How well do first-principles methods describe SrMn3(PO4)3 (Imma)?

Volume. Calculations give 12.51 Å³/atom with r2SCAN+U. In the lab it is 12.40 Å³/atom (296 K, diffraction).